formula & space group & case & method & remark & result & observed \\
\hline
Cd$_3$Mg$_2$S$_4$Se & R3m & - & PET-OMat-S (machine-learned potential) & - & volume 26 Å³ per atom & - \\
Na$_4$CuPdF$_8$ & P$\bar{1}$ & +2.4% biaxial strain parallel to (001) & r2SCAN meta-GGA & doubtful & computed bandgap 1.3 eV & - \\
LiBiHfTiO$_6$ & F$\bar{4}$3m & at p = 12 GPa & DFT-LDA & - & computed min. direct gap 1.477 eV & - \\
TiZrPTe2 & - & sheet & DFT (PBEsol) & - & density of states within about 0.2 eV of the Fermi energy 0.472 states/eV per atom & - \\
LiCuClBr & P3m1 & - & HSE06 hybrid DFT & - & computed min. direct gap 3.200 eV & - \\
3R β-In$_2$Se$_3$ & - & - & PBE+D4 & - & volume 25 Å³ per atom & volume 27.85 Å³/atom (diffraction) \\
cubic GaAs & - & - & WC & - & volume 23 Å³ per atom & volume 22.59 Å³/atom (diffraction) \\
Sn$_2$HfS$_6$ & P$\bar{3}$m1 & (0001) plane strained biaxially by -3%, remaining dimensions unchanged & GLLB-SC & - & CBM effective mass 0.52 mₑ & - \\
WMoS$_2$Se$_2$ & P3m1 & (0001) plane strained biaxially by +1%, remaining dimensions unchanged & DFT-LDA & - & hole conductivity effective mass (directional harmonic mean) 0.685 mₑ & - \\
ordered Ru$_2$Ge$_{0.5}$Si$_{0.5}$ & P$\bar{6}$m2 & - & DFT (PBE) & - & density of states within about 0.2 eV of the Fermi energy 1.437 states/eV per atom; electron spin polarization in an energy window around E$_F$ -7.28 %; maximum atom-resolved spin moment 0.156 μ_B & - \\
ordered Si$_{0.5}$Ge$_{0.5}$ & P$\bar{3}$m1 & +0.8% biaxial strain parallel to (11$\bar{2}$0) & PET-OMat-S (machine-learned potential) & - & E$_{strain}$ 1.443 meV per atom; mean biaxial stress (tension positive) 1.321 GPa & - \\
LuPdZnAl & F-43m & - & DFT (PBE) & - & density of states within about 0.2 eV of the Fermi energy 0.411 states/eV per atom; mean Fermi velocity ⟨v$_F$⟩ 6.365 10⁵ m/s; G$_{VRH}$ 22.99 GPa; polycrystalline Young's modulus (Hill) 64.04 GPa; C$_{11}$ 120.9 GPa; C$_{12}$ 89.14 GPa & - \\
TaIrAl2 & I-4m2 & +1.2% uniaxial strain along [110] & DFT (PBE) & - & computed bandgap 0.0 eV & - \\
W2SSe3 & C2/m & - & HSE06@PBE & - & computed min. direct gap 1.847 eV & - \\
AgInAsCl & P3m1 & - & DFT-LDA & without LO-TO splitting & highest Γ-point phonon frequency 244 cm-1 & - \\
ZnSiN$_2$ & R3m & - & DFT (PBE) & - & CBM effective mass 0.20 mₑ & - \\
Ti$_3$VSi$_4$ & Pmmm & - & DFT (PBE) & doubtful: it includes the strain energy of another functional's geometry & formation energy -0.5 eV atom⁻¹ & - \\
Sr$_3$CoVO$_7$ & Aea2 & - & PBE+U & - & formation energy -2.6 eV atom⁻¹ & - \\
GaSe & - & atomically thin sheet & PBE+D3(BJ) & - & electron affinity 3.6 eV & - \\
ordered Zr$_{0.25}$Ti$_{0.75}$O$_2$ & C2/m & -2% biaxial strain parallel to (001) & DFT-LDA & - & computed min. direct gap 2.183 eV & - \\
TiTaGeSi$_3$ & C222 & - & DFT (PBEsol) & - & formation energy -0.6 eV atom⁻¹ & - \\
Re$_3$B & Cmcm & at p = 10 GPa & r2SCAN meta-GGA & - & density of states within about 0.2 eV of the Fermi energy 0.520 states/eV per atom & - \\
HfS2 & - & sheet & HSE06 hybrid DFT & - & IP 6.9 eV & - \\
ordered CdTe$_{0.75}$Se$_{0.25}$ & - & atomically thin sheet & DFT-LDA & - & computed bandgap 0.0 eV & - \\